Ge3Si5 [Pmm2] by Tersoff (force field) => lowest optical phonon at the zone centre (negative if imaginary) 123.9 cm⁻¹
ZnPbO2 [P4mm] by PBE0@PBE => calculated band gap 3.6 eV
Ga2AlP3 [P3m1], +3.6% shear deformation between [11-20] and [1-100] by HSE06@PBE => calculated smallest direct gap 2.446 eV
Al2PSb [R3m] by SevenNet-l3i5+D3(BJ) (machine-learned potential) => lowest optical phonon at the zone centre (negative if imaginary) 79.11 cm⁻¹
Sc2Te3, sheet, -2% uniaxial strain along a shortest lattice vector by PET-MAD-S 1.6 (machine-learned potential) => energy relative to the unstrained cell 2.736 meV/atom, uniaxial stress, positive in tension -1.512 N/m
Bi4Sb2Te9 [C2/m], -1.5% uniaxial strain parallel to [010] by DFT-LDA (remark: doubtful: the gap is so narrow that the bands may be crossed or inverted) => calculated smallest direct gap 0.124 eV
Hf2TaC3 [I4/mmm] by DFT-LDA => density of states within about 0.2 eV of the Fermi level 0.219 states/eV per atom
AgPbAs [P4_2/mmc], under 1.5 GPa by r²SCAN+SOC => calculated band gap 0.0 eV
Sc4InN5 [I4/m] by TPSS => calculated smallest direct gap 1.533 eV
Sn3Si4Ge7 [R3m], -1.6% biaxial strain in the (0001) plane by DFT (PBE) => volume 25 Å³/atom
Ruddlesden–Popper Li2SrTa2O7 [I4/mmm], -1.5% uniaxial strain parallel to [001] by DFT (PBE) => calculated smallest direct gap 2.590 eV; vs observed: Li2SrTa2O7 (Cmcm): optical gap 3.9 eV (roughly, at an unstated temperature, by diffuse reflectance, on a powder)
Cu2CdSn [P-6m2], +2.4% equibiaxial strain in (11-20) by DFT (PBEsol) => volume 18 Å³/atom
LiTaO3 [Amm2] by DFT (PBE) => density 6.229 g/cm³, mean distance to the nearest neighbour 1.907 Å, lattice constant a 3.924 Å, lattice constant b 5.524 Å, lattice constant c 5.802 Å, mean distance from the Li site to its 12 nearest neighbours 2.799 Å; vs observed: LiTaO3 (R3c): density 7.3 g/cm³
SnGe2SeTe2 [P3m1], +0.75% biaxial strain in the (0001) plane by HSE06@PBE => calculated smallest direct gap 0.508 eV
Ag4CuAl5 [P-6m2], under 4.5 GPa by DFT (PBEsol) => lattice constant a 2.863 Å, lattice constant c 21.30 Å, density 6.920 g/cm³, mean distance to the nearest neighbour 2.675 Å, shortest distance from Cu to its first shell of neighbours 2.528 Å, longest distance from Cu to its first shell of neighbours 2.528 Å
TiN [Fm-3m], on the lattice of InN by DFT (PBE) => density of states within about 0.2 eV of the Fermi level 0.699 states/eV per atom, mean Fermi velocity 4.757 10⁵ m/s, shear modulus (Hill average) 34.95 GPa, Young's modulus (Hill average) 82.29 GPa, elastic constant C11 44.41 GPa, elastic constant C12 41.55 GPa; vs observed: unstrained TiN (cubic, Fm-3m): shear modulus 192 GPa, Young's modulus 370 GPa
HfMo3N4 [P4/mmm] by SevenNet-l3i5 (machine-learned potential) => volume 11 Å³/atom
Sn2S2SeTe [P3m1], -0.75% equibiaxial strain in (0001) by PBE+D3(BJ) => density of states within about 0.2 eV of the Fermi level 0.243 states/eV per atom, energy relative to the unstrained cell 1.049 meV/atom, mean in-plane stress, positive in tension -0.830 GPa
Sc3InAl2N6 [P4mm], +1.6% equibiaxial strain in (001) by rSCAN => calculated band gap 0.9 eV
2H-SiC [P63mc], +1.2% uniaxial strain along [1-100] by DFT (PBEsol) => calculated smallest direct gap 3.754 eV; vs observed: unstrained SiC (cubic, F-43m): smallest direct gap 6.0 eV (300 K)
HfSiO4 [I-4m2] by DFT (PBEsol) => density 6.574 g/cm³, mean distance to the nearest neighbour 1.837 Å, lattice constant a 3.732 Å; vs observed: HfSiO4 (hafnon (zircon type), I41/amd): density 6.97 g/cm³
Y2GeSiO7 [Cm] by rSCAN => mean electron mass 0.49 m_e
RbAlSiO4 [P6_3], at the lattice parameters of KAlSiO4 by DFT (PBE) => hole mass (harmonic mean over directions) 1.960 m_e
LiI [Fm-3m] by GLLB-SC (remark: doubtful) => mean electron mass 0.30 m_e
InGaN2 [I-42d] by LAK (remark: doubtful: it includes the strain energy of another functional's geometry) => energy relative to the P-6m2 structure -302.2 meV/atom
HfZr4CN4 [Imm2] by PET-OMAD-S (machine-learned potential) => bulk modulus 234 GPa
Ag6ZnIn [P4/mmm], -2.4% uniaxial strain parallel to [100] by DFT (PBE) => volume 18 Å³/atom
orthorhombic LaTiO3, +1.5% equibiaxial strain in (001) by PET-OMat-S (machine-learned potential) => energy relative to the unstrained cell 3.968 meV/atom, mean in-plane stress, positive in tension 3.342 GPa
W4Pt3 [I4mm] by DFT (PBE) => energy of formation -0.1 eV/atom
ZrTiSi2 [Pmmm] by PET-OMAD-S (machine-learned potential) => lowest optical phonon at the zone centre (negative if imaginary) 95.05 cm⁻¹
CoNi2Si6 [Immm], -1.5% equibiaxial strain in (001) by r2SCAN meta-GGA => volume 12 Å³/atom
CuCoAl2 [P4/mmm] by PET-OMat-S (machine-learned potential) => shear modulus (Hill average) 62.89 GPa, Young's modulus (Hill average) 164.6 GPa, elastic constant C11 265.0 GPa, elastic constant C12 46.76 GPa, elastic constant C13 122.5 GPa, elastic constant C33 180.4 GPa